| Crystal | Space group | System | Theory | Remark | Result | expt. |
|---|---|---|---|---|---|---|
| BaB6 | Pm-3m | geometry optimized with r2SCAN | HSE06 with spin-orbit coupling | - | computed E_g^dir 0.39 eV | - |
| ScNi2 | Fd-3m | - | optB88-vdW | - | magnetization M 0.00 Bohr magnetons per atom | - |
| wulfenite (PbMoO4) | - | - | PBE0 | - | isotropic modulus of rigidity 23.8 GPa; orientation-averaged Young's modulus 64.3 GPa; polycrystalline Poisson's ratio ν 0.349; elastic constant C11 105 GPa; elastic constant C12 66.3 GPa; elastic constant C13 51.6 GPa | shear modulus = 25.05 GPa (298 K, Hill average from single-crystal elastic constants, ultrasonic pulse), Young's modulus = 66 GPa, Poisson's ratio = 0.35, C11 = 109 GPa (wulfenite, 298 K), C12 = 68 GPa (ultrasound velocities), C13 = 50.7 GPa (single crystal, 293 K) |
| CsSbS2 | P21/c | - | DFT-LDA | - | atomic volume 29.9 Å^3/atom | volume = 32.64 Å³/atom (diffraction) |
| CeCo3B2 | P6/mmm | - | HSE06+D3 | - | site-resolved spin magnetic moment of Ce 0.91 Bohr magnetons; site-resolved spin magnetic moment of Co 1.24 Bohr magnetons | - |
| GdIn3 | Pm-3m | - | rVV10 | - | cell length a 4.698 Å | a = 4.606 Å (powder, 297 K, X-ray diffraction) |
| AuTeI | P21/c | - | optB86b-vdW | - | cell length a 7.184 Å; b lattice parameter 7.631 Å; unit-cell edge length c 7.403 Å; angle β between lattice vectors a and c 105.51 degrees | a = 7.313, b = 7.624, c = 7.255 Å (crystal structure determination, on the paper's own axes) |
| TiRh | P4/mmm | - | AM05 | - | magnetization M 0.00 Bohr magnetons per atom | - |
| TiBe12 | I4/mmm | - | optB88-vdW | - | isotropic modulus of rigidity 132 GPa; orientation-averaged Young's modulus 295 GPa; polycrystalline Poisson's ratio ν 0.113; elastic constant C11 349 GPa; elastic constant C12 2.9 GPa; elastic constant C13 35.6 GPa | shear modulus = 127 GPa (ceramic, ultrasonic velocity), Young's modulus = 282 GPa (D2b), Poisson's ratio = 0.099 (D2b) |
| Ag2GeS3 | Cmc21 | - | r²SCAN | - | cell length a 11.814 Å; b lattice parameter 7.040 Å; unit-cell edge length c 6.451 Å | a = 11.791, b = 7.079, c = 6.344 Å (diffraction, on the paper's own axes) |
| CrB-type ScSi | - | - | DFT-LDA | - | heat of formation -0.93 eV atom⁻¹ | - |
| Ba3ThSe7 | Imm2 | - | optB86b-vdW | - | cell length a 5.811 Å; b lattice parameter 12.446 Å; unit-cell edge length c 9.508 Å | - |
| NbAu2 | P6/mmm | - | GGA-PBEsol | - | cell length a 4.622 Å; unit-cell edge length c 2.728 Å | a = 4.61, c = 2.72 Å (diffraction) |
| Heusler Pd2ZrIn | - | - | optB88-vdW | - | heat of formation -0.70 eV atom⁻¹ | - |
| Eu | Im-3m | - | r2SCAN+D3 | in the listed cell's axes, as a mean over any domains of the calculated Cmme structure | elastic constant C11 22.5 GPa; elastic constant C12 12.9 GPa; elastic constant C13 12.9 GPa; elastic constant C33 22.5 GPa; elastic constant C44 17.1 GPa; elastic constant C66 17.1 GPa | - |
| Er-211 (BaEr2CuO5) | - | - | BLYP | - | heat of formation -2.82 eV atom⁻¹ | - |
| BaSm2ZnO5 | Pnma | - | r2SCAN0 | - | optical permittivity ε_opt 3.89 | - |
| EuSe2 | I4/mcm | - | r2SCANh | - | site-resolved spin magnetic moment of Eu 6.90 Bohr magnetons | - |
| antifluorite K2Se | - | - | HSEsol | - | heat of formation -1.21 eV atom⁻¹ | formation enthalpy = -372.6 kJ/mol |
| alpha-Ti | - | - | HSE06+D3 | - | cell length a 2.864 Å; unit-cell edge length c 4.531 Å | a = 2.95, c = 4.683 Å (α, hcp) |
| NaIn(TeO3)2 | Pbca | - | vdW-DF3-opt2 | - | heat of formation -1.45 eV atom⁻¹ | - |
| B1 CsF | - | - | B3LYP | - | optical permittivity ε_opt 2.15 | electronic permittivity = 2.16 (293 K) |
| clinopyroxene LiCrGe2O6 | P21/c | - | B3LYP | - | atomic volume 11.2 Å^3/atom | volume = 10.79 Å³/atom (295 K, diffraction) |
| cubic KTaO3 | - | - | r²SCAN | - | crystal cohesive energy 6.39 eV atom⁻¹ | - |